compound, symmetry, functional, result, experiment
spinel Mn2TiO4, Fd-3m, r²SCAN+U, V/N 12 A^3/atom, volume 11.67 Å³/atom (diffraction)
GaSiTe, R-3m, rev-vdW-DF2, net magnetization 0.0 Bohr magnetons per atom, -
LiHfON, #109, DD-RSH-CAM with spin-orbit coupling, calculated bandgap energy 4.5 eV, -
Mn2ZnN, #63, "r²SCAN, harmonic", maximum phonon energy ħω_max (r²SCAN) 607 cm⁻¹; lowest r2SCAN vibrational frequency among modes that double the unit cell (negative for an imaginary mode) 48 cm⁻¹; r2SCAN first phonon gap ω_top/ω_bottom (no gap = 1) 1.38; r2SCAN harmonic volumetric specific heat at 298 K 3.033 MJ/(m³·K), -
ordered Mg0.75Hg0.25Te, #215, r²SCAN+rVV10, bulk modulus B0 40 GPa, -
Rb2PtC2, P-3m1, r2SCAN, calculated minimum direct energy gap 1.24 eV, -
ZnWO4, #13, r²SCANh, calculated minimum direct energy gap 4.24 eV; calculated Eg (with SOC) 4.19 eV; calculated density 7.96 g/cm^3; formation energy ΔEcp relative to the most competing phases -56 meV atom⁻¹, "density 7.872 g/cm³ (sanmartinite, X-ray density)"
Pd5In3, Pbam, r2SCAN, G-modulus 35 GPa; modulus of elasticity 96 GPa, -